Measurements on CsYZnTe3 (Cmcm) find a volume of 35.46 Å³/atom (153 K, diffraction).
Task: estimate the r²SCAN result for CsYZnTe3 [Cmcm].
Answer: volume 36.9 Å³ per atom

Q: What does r²SCAN give for FeB-type TiB?
A: The magnetic moment is 0.00 μB per atom.

Q: What does r2SCAN+U give for PbMnF6 [Fm-3m]?
A: The lead of parallel spins with both orders on one structure is -94.1 meV per magnetic atom, the change of the lead of parallel spins for each 1% more volume is 7.55 meV per magnetic atom, the excess volume of parallel spins over the opposed order is 1.01 %, the size of the moments with parallel spins over that in the opposed order is 1.01, the share of the antiparallel order's lead that 1% more volume takes away is 8.0 % and the lead of the antiparallel order, with both orders on one structure is 94 meV per magnetic atom.

Q: What does r2SCAN+rVV10 give for LiLuI2Br2 [P2/c]?
A: The density is 5.06 g/cm³ and the cohesive energy is 3.69 eV/atom.

Experimentally, BiCuSCl2 (Cmcm) has a volume of 21.81 Å³/atom (diffraction).
Q: What does r²SCAN give for BiCuSCl2 [Cmc21]?
A: The volume is 22.1 Å³ per atom.

Task: estimate the r2SCAN+D4 with independent particles and HSE06's gap, where absorption reaches 1 per μm result for Rh2TeBr5 [P-1] (gap: HSE06, wavelength: 589, thickness: 500) (remark: by direct transitions alone, 0.19 eV above the indirect gap).
Answer: photon energy at which absorption reaches 1 per μm 1.95 eV

Q: What does r²SCAN give for Hf2NiPt [P21/m] (spin-paired calculation)?
A: The formation energy is -0.82 eV per atom.

Task: estimate the r²SCAN result for RbRaBr3 [Pnma].
Answer: volume 40.5 Å³ per atom

Q: What does r²SCAN give for RbAuTe [Pmma]?
A: The magnetic moment is 0.00 μB per atom.

Q: What does r2SCAN+rVV10 give for Y3Pt2P2 [R-3m]?
A: The largest atomic moment is 0.11 μB, the magnetisation is 0.00 T, the size of the spin polarisation at Fermi level is 0.0 % and the lead of parallel spins over the best other order is -5 meV per magnetic atom.

Task: estimate the r²SCAN result for AgMo4O6F14 [P-1].
Answer: formation energy -2.39 eV per atom

Q: What does HSE give for NaPS2 [R-3m]?
A: The volume is 18.3 Å³ per atom.

Q: What does HSE give for TlTaSe3 [P63mc]?
A: The volume is 28.3 Å³ per atom.

Q: What does r2SCAN+U give for Cs3Co2O5 [C2]?
A: The density is 4.62 g/cm³.

Q: What does a learned potential, which relaxed it where DFT didn't give for KTl2BF6 [Fm-3m]?
A: The volume, as a learned potential alone relaxes it is 14.33 Å³ per atom, the formation energy, as a learned potential alone relaxes it is -2.279 eV per atom and the energy above rivals, as a learned potential alone relaxes it is 371 meV per atom.

Task: estimate the r2SCAN+rVV10 result for PtIBr [Cm].
Answer: magnetic moment 0.00 μB per atom

Task: estimate the GGA-PBE result for LiSc2Al3 [P-3m1].
Answer: magnetic moment 0.00 μB per atom

Q: What does r2SCAN+D3 give for CsRbAu2Cl6 [I-4m2]?
A: The density is 4.74 g/cm³ and the energy above competing phases is 2 meV/atom.

Q: What does r²SCAN give for NbAuAl [P-6m2]?
A: The calculated band gap is 0.00 eV.

Task: estimate the r2SCAN+rVV10 result for LaThPN4 [Pm].
Answer: formation energy -1.55 eV per atom

Q: What does r²SCAN give for H4Si6CO12 [R-3m]?
A: The magnetic moment is 0.00 μB per atom.

Task: estimate the r²SCAN result for Sc2PtSn [Pnma].
Answer: formation energy -1.03 eV per atom

Task: estimate the r2SCAN+rVV10 result for Ba2CuO2Br2 [P21/m].
Answer: magnetic moment 0.00 μB per atom

Task: estimate the HSE result for Na3BO3 [P63/m].
Answer: calculated band gap 4.48 eV